Calculated properties

According to DFT (r2SCAN), Zr₅Ge₂Bi₂ (space group Cmce, no. 64) has a volume per atom of 22 Å3/atom.

At the r²SCAN+rVV10 level, CNSOF5 (space group P-1) shows a volume per atom of 12 Å3/atom. Experiment gives it a volume of 13.44 Å³/atom (diffraction).

According to r²SCAN+D4, Sb₈Te₃ (space group R3̄m, no. 166) has a volume per atom of 32 Å3/atom.

According to hybrid DFT (HSE06), Ba₂WO₅ (space group Pnma, no. 62) has a volume per atom of 15 Å3/atom.